Formula & Space group & Case & Functional & Remark & Result & measured \\
\hline
Sn2HfSiO8 & Imm2 & - & r²SCAN & without LO-TO splitting & highest optical phonon frequency at Γ 833 cm-1 & - \\
α-quartz SiO2 & P3_221 & - & LDA & - & frequency of the lowest Γ-point optical mode (negative values denote imaginary frequencies) 127.5 cm-1; average ε∞ 2.536; orientationally averaged refractive index in the long-wavelength limit 1.593; optical birefringence (extraordinary minus ordinary) 0.011 & electronic permittivity = 2.4 (α-quartz), refractive index = 1.544 (quartz, optical frequencies), size of the birefringence = 0.009 (quartz (amethyst), single crystal) \\
InTaO4 & C2/m & +1.5% uniaxial strain along [010] & PET-MAD-S 1.6 (machine-learned potential) & - & V/N 14.3 Å³ per atom & unstrained InTaO4 (P2/c): volume = 11.98 Å³/atom (diffraction) \\
BaZrAs2O8 & C2/m & - & r²SCAN & - & V/N 16.0 Å³ per atom & - \\
ordered In0.5Al0.5P & I-42d & -3% (001) biaxial strain & MS-PBEl & - & strain energy 16.01 meV per atom; avg. in-plane stress (+ = tension) -3.733 GPa & - \\
IrCu2Al3 & P-3m1 & - & PET-MAD-S 1.6 (machine-learned potential) & - & bulk modulus K 146 GPa & - \\
ordered Hf0.5Zr0.5Si2C3 & Cm & - & optB88-vdW & doubtful: it includes the strain energy of another functional's geometry & enthalpy of formation -0.14 eV per atom & - \\
Cs2GeCl5Br & I4mm & +1.6% uniaxial deformation along [110] & r²SCAN & - & V/N 31.8 Å³ per atom & - \\
ordered PbSe0.8Te0.2 & R-3m & external pressure of 6 GPa & r²SCAN & without LO-TO splitting & highest optical phonon frequency at Γ 166 cm-1 & - \\
Sc4InYN6 & C2/m & - & PET-OMat-S (machine-learned potential) & - & enthalpy of formation -1.53 eV per atom & - \\
NaBO2 & I-42d & - & GGA-PBEsol & - & computed E_gap 6.15 eV & - \\
YPdP & F-43m & - & GGA-PBEsol & - & enthalpy of formation -1.08 eV per atom & - \\